PET-MAD-S 1.6 (machine-learned potential) predicts that BiNaFr<sub>2</sub>H<sub>2</sub>F<sub>4</sub> [I4/mmm] (remark: without LO-TO splitting) has a highest zone-center phonon of 1230 cm-1.
GGA-PBEsol gives ferroelectric LN (+2.4% shear strain between [0001] and [1-100]) (remark: without LO-TO splitting) a highest zone-center phonon of 876 cm-1. When unstrained LiNbO3 (R-3) is measured, the highest zone-centre phonon is 738 cm⁻¹ (powder, Raman scattering).
r²SCAN gives BaSrPtBr [P21/m] (remark: without LO-TO splitting) a highest zone-center phonon of 136 cm-1.
MACE-MPA-0 (machine-learned potential) gives TiFeCoSi [F-43m] (+0.75% biaxial strain in the (001) plane) (remark: without LO-TO splitting) a highest zone-center phonon of 348 cm-1.
LDA predicts that Hf5Hg [P4/mmm] (remark: without LO-TO splitting) has a highest zone-center phonon of 153 cm-1.
r²SCAN predicts that AlIr<sub>2</sub>Sr<sub>2</sub>Si [P4mm] (-3% biaxial strain in the (001) plane) (remark: without LO-TO splitting) has a highest zone-center phonon of 389 cm-1.
r²SCAN gives Co3Ni [Pm-3m] (at 1.5 GPa) (remark: without LO-TO splitting) a highest zone-center phonon of 265 cm-1.
r²SCAN gives ZnPd<sub>3</sub>Ag<sub>2</sub> [P4/mmm] (remark: without LO-TO splitting) a highest zone-center phonon of 217 cm-1.
GGA-PBEsol gives half-Heusler BiNiY (at 4 GPa) (remark: without LO-TO splitting) a highest zone-center phonon of 200 cm-1.
MACE-MPA-0+D3(BJ) (machine-learned potential) predicts that Sn<sub>2</sub>ZrS<sub>2</sub>Se<sub>4</sub> [P3m1] (remark: without LO-TO splitting) has a highest zone-center phonon of 310 cm-1.
r²SCAN predicts that Ga<sub>6</sub>InP<sub>7</sub> [R3m] (+1% biaxial strain in the (0001) plane) (remark: without LO-TO splitting) has a highest zone-center phonon of 388 cm-1.
PET-OMat-S (machine-learned potential) predicts that SnFe<sub>5</sub> [P-3m1] (remark: without LO-TO splitting) has a highest zone-center phonon of 283 cm-1.
SevenNet-l3i5 (machine-learned potential) predicts that MnRu<sub>3</sub>La<sub>2</sub> [R-3m] (remark: without LO-TO splitting) has a highest zone-center phonon of 149 cm-1.
r²SCAN predicts that AlVO<sub>2</sub> [R-3m] (remark: doubtful: the cells may be in different spin or electronic states, so their differences needn't come from the stated change; without LO-TO splitting) has a highest zone-center phonon of 628 cm-1.
SOGGA gives Sn4SiGe3 [Cm] (remark: without LO-TO splitting) a highest zone-center phonon of 356 cm-1.
GGA-PBEsol gives Ag2HgSbTe4 [I-42m] (remark: without LO-TO splitting) a highest zone-center phonon of 152 cm-1.